hybrid DFT (HSE06) run on cinnabar-type mercury telluride, neutral V_Te, +2.25% biaxial strain in the (0001) plane, 24-atom supercell finished: theoretical widest gap near the Fermi level = 1.221 eV, theoretical gap between filled and empty levels = 1.221 eV [measured: undoped HgTe (F-43m): band gap = 0 eV (a semimetal, at an unstated temperature)]